{"compound": "Ti2W", "space_group": "I4/mmm", "system": "+3% biaxial strain in the (001) plane", "method": "DFT (r2SCAN)", "mean atomic volume [Å^3/atom]": 16.8}
{"compound": "WMoC2", "space_group": "P63/mmc, No. 194", "method": "DFT (r2SCAN)", "mean atomic volume [Å^3/atom]": 10.4}
{"compound": "LiNa2H2At", "space_group": "I4/mmm, No. 139", "method": "DFT (PBEsol)", "mean atomic volume [Å^3/atom]": 18.2}
{"compound": "Pt2Mo-type Ni2V", "space_group": "Immm, No. 71", "system": "-2.4% biaxial strain in the (001) plane", "method": "DFT (PBEsol)", "mean atomic volume [Å^3/atom]": 10.7, "observed": "unstrained Ni2V (Immm): volume 11.57 Å³/atom (diffraction)"}
{"compound": "BeSiSb2", "space_group": "I-42d, No. 122", "method": "hybrid DFT (HSE06)", "mean atomic volume [Å^3/atom]": 24.3}
{"compound": "InAuTi", "space_group": "F-43m, No. 216", "method": "WC", "mean atomic volume [Å^3/atom]": 20.4}
{"compound": "Ti2NiTa", "space_group": "P4/mmm, No. 123", "method": "hybrid DFT (HSE06)", "mean atomic volume [Å^3/atom]": 15.5}
{"compound": "AlGaIn2As4", "space_group": "I-4, No. 82", "method": "MS-B86bl", "mean atomic volume [Å^3/atom]": 26.0}